Calculated properties

| Formula | Symmetry | Method | Formation energy [eV/atom] | experimental value |
|---|---|---|---|---|
| Ag2BiSbTe4 | P2/m | r2SCAN+rVV10 | -0.14 | - |
| BaPdGe | #198 | DFT (r2SCAN) | -0.82 | - |
| Y2TiRuSi2 | #115 | DFT (r2SCAN) | -0.81 | - |
| Sc6Pd5 | #65 | DFT (r2SCAN) | -0.80 | - |
| CaYRh6B4 | #47 | DFT (r2SCAN) | -0.72 | - |
| C14H20Cl4N2O4U | #2 | r2SCAN+rVV10 | -0.52 | - |
| dirubidium peroxide | #71 | DFT (r2SCAN) | -1.12 | formation enthalpy = -472 kJ/mol (298 K) |
| Zr4Nb3 | #11 | DFT (r2SCAN) | 0.11 | - |
| Be3(PO4)2·2H2O | #15 | DFT (r2SCAN) | -2.21 | - |
| olivine MnFeSiO4 | - | r2SCAN+U | -2.36 | - |
| Na4HgAs2 | R-3m | r2SCAN+rVV10 | -0.49 | - |
| Ra(BF4)2 | #12 | DFT (r2SCAN) | -3.49 | - |
| Bi2O2(BO3) | #36 | DFT (r2SCAN) | -1.58 | - |
| Sr2InIrO6 | #225 | DFT (r2SCAN) | -2.03 | - |
| C13H17N5OS2Zn | #2 | r2SCAN+rVV10 | -0.13 | - |
| YSc2Pd3 | P4/mmm | DFT (r2SCAN) | -0.89 | - |
| NaMo3O4(PO4)3 | P-1 | r2SCAN+U | -2.25 | - |
| La2AuGa3Al4 | #115 | DFT (r2SCAN) | -0.62 | - |
| HfTaZn4 | #216 | DFT (r2SCAN) | -0.19 | - |
| Ni2ScSnO6 | R3 | r2SCAN+U | -2.02 | - |
| MgFeV(P2O7)2 | #1 | r2SCAN+U | -2.49 | - |
| Cu2GeSe3 | P31m | DFT (r2SCAN) | -0.21 | Cu2GeSe3 (Cc): formation enthalpy = -170 kJ/mol (at 298 K, by electromotive force measurements) |
| CrPt9Sn2 | P4/mmm | DFT (r2SCAN) | -0.35 | - |
| CsK4Br5 | #71 | r2SCAN+rVV10 | -1.97 | - |